At the DFT (r2SCAN) level, a Fe_{Co} center in double perovskite ReCoBa2O6 (sublattice concentration 1/4) (remark: not the ground state; doubtful) shows an a of 8.064 Å, an avg. dopant–NN distance (6 neighbors) of 2.065 Å and a ΔV/V (per-atom volumes) of -0.279 %. At the PBEsol+DMFT level, rhombohedral CuNi2Co (R-3m) shows a maximum PM-phase persistent d-shell moment of 1.011 Bohr magnetons, a largest instantaneous d-shell moment m_inst of 1.672 Bohr magnetons and a QP mass enhancement of 2.370. At the hybrid DFT (HSE06) level, a N_{i}^0 center in tetragonal Pt5MnP (P4/mmm) (28-atom cell, chemical potentials of the pure elements) (remark: doubtful: it includes the strain energy of another functional's geometry) shows a formation enthalpy of 3.19 eV. At the hybrid DFT (HSE06) level, a monoclinic MoTaN(010) slab (Cm) (5.9 Å thick layer) (remark: doubtful: the cells may differ in a second way, such as a distortion that only some of them made, so their differences needn't come from the stated change) shows a mean density of states in a window of roughly ±0.2 eV centred on EF of 0.412 states/eV per atom. In the lab, PbSnO3 (Fd-3m) shows a volume of 15.39 Å³/atom (diffraction). According to PET-OMAD-S (machine-learned potential), PbSnO3 (C2/m) has a volume of 15.5 Å³/atom. At the SCAN level, an orthorhombic lithium tantalate(010) slab (Cmcm) (3.8 Å thick layer) shows a work function Φ of 5.79 eV. At the HISS level, a (001) slab of α-spodumene (AlLiSi2O6) (7.4 Å thick layer) shows an ionisation energy of 7.98 eV. At the HSE06+D3(BJ) level, a 2D sheet of monoclinic Mo3WTaS10 (Cm) (1 monolayer) shows a work function Φ of 6.06 eV. According to PET-OMat-S (machine-learned potential), a v_{Mo}^0 center in monoclinic AlMoTa2N2 (P21/m) (24-atom cell, chemical potentials of the pure elements) has a formation enthalpy of 2.03 eV. At the sX-LDA level, an orthorhombic ordered Mg0.5Zn0.5S(010) slab (Pmc21) (6.8 Å thick layer) shows a theoretical VBM–CBM gap of 3.60 eV. At the DFT (PBEsol) level, cubic ordered BaMg0.75Cd0.25 (Im-3m) shows a formation energy from the elements of -0.12 eV atom⁻¹. According to DFT (PBEsol), tetragonal AlMn2Si (P4/mmm) has a formation energy from the elements of -0.35 eV atom⁻¹. At the MACE-MPA-0 (machine-learned potential) level, monoclinic GaCo2Y2 (C2/c) shows a compression modulus of 86 GPa. According to DFT (r2SCAN), a neutral V vacancy (site 3 of 3) in V5Al2C3 (R-3m) (40-atom cell, from the pure elements) has a formation enthalpy of 3.42 eV. According to r²SCAN+SOC, the (001) surface of Mo3Pd2N (P4132) (8.5 Å film) has a work function Φ of 4.33 eV. According to DFT (PBEsol), a monoclinic AuFeSb4(010) slab (P21/c) (12.8 Å thick layer) has a mean density of states in a window of roughly ±0.2 eV centred on EF of 0.480 states/eV per atom, a spin polarisation of the electronic states near the Fermi level of 2.73 % and a largest single-site spin moment (m_max) of 1.017 Bohr magnetons. At the r²SCAN+D3(BJ)+SOC level, a sheet of Zr2TiSe3Te3 (Cm) (1 layer) shows a work function Φ of 5.05 eV. According to LAK, orthorhombic GaAl2Hf (F222) has a mean density of states in a window of roughly ±0.4 eV centred on EF of 0.294 states/eV per atom. At the HSE06+D3(BJ) level, a 2D sheet of orthorhombic ordered InSe0.5S0.5 (Imm2) (1 monolayer) shows a theoretical minimum direct band gap of 2.632 eV. According to rVV10, a Bi_{Se} center (next to 1 Mo and 2 W) in orthorhombic MoTiW2Se8 (Pmm2) (sublattice concentration 1/16) has a substitutional energy of 2.12 eV. At the AM05 level, a Pb_{Sn} center in stannite SnHgCu2S4 (sublattice concentration 1/4) (remark: doubtful: it includes the strain energy of another functional's geometry) shows a substitutional energy of 0.81 eV. At the hybrid DFT (HSE06) level, a tetragonal BiZrHf(100) slab (I4mm) (11.2 Å thick layer) shows a theoretical VBM–CBM gap of 0.00 eV. At the DFT (r2SCAN) level, Ni3PdPt4Sn4 (Cm) shows a mean density of states in a window of roughly ±0.4 eV centred on EF of 0.439 states/eV per atom. At the DFT (r2SCAN) level, the (11-20) surface of Ge3Si2C (P3m1) (9.3 Å film) (remark: doubtful: the gap is so narrow that the bands may be crossed or inverted) shows a theoretical minimum direct band gap of 0.095 eV. According to DFT (PBEsol), a tetragonal GaNbZr(100) slab (I4/mmm) (9.6 Å thick layer) has a mean density of states in a window of roughly ±0.2 eV centred on EF of 1.036 states/eV per atom. At the SevenNet-0 (machine-learned potential) level, tetragonal IrCs2FCl5 (I4mm) (remark: without LO-TO splitting) shows a highest-frequency Γ mode without LO–TO splitting of 470 cm^-1. At the hybrid DFT (HSE06) level, a Ni_{Hf}^0 center in trigonal NiZr3Hf3Sb2 (P31m) (27-atom cell, chemical potentials of the pure elements) (remark: doubtful: it includes the strain energy of another functional's geometry) shows a formation enthalpy of 1.42 eV. According to DFT (r2SCAN), the (100) surface of Sr2CoOsO6 (I4/m) (11.0 Å film) (remark: doubtful) has a mean density of states in a window of roughly ±0.2 eV centred on EF of 0.253 states/eV per atom, a spin polarisation of the electronic states near the Fermi level of 4.67 % and a largest single-site spin moment (m_max) of 2.748 Bohr magnetons. At the DFT (PBEsol) level, a v_{Ca}^0 center in tetragonal Pd3RhCa4 (P4/mmm) (32-atom cell, chemical potentials of the pure elements) (remark: doubtful) shows a formation enthalpy of 3.15 eV. At the hybrid DFT (HSE06) level, an Al_{Zn} center in tetragonal Zn2AuMg (I4/mmm) (sublattice concentration 1/16) shows a substitutional energy of 0.31 eV. According to hybrid DFT (HSE06), a v_{Ba}^0 center in rhombohedral Ga2Zn2SrBa2 (R-3m) (28-atom cell, chemical potentials of the pure elements) (remark: doubtful: it includes the strain energy of another functional's geometry) has a formation enthalpy of 1.90 eV. At the SevenNet-l3i5 (machine-learned potential) level, a Te_{i}^0 center in tetragonal ordered CdS0.2Te0.8 (I-4m2) (30-atom cell, chemical potentials of the pure elements) shows a formation enthalpy of 1.47 eV.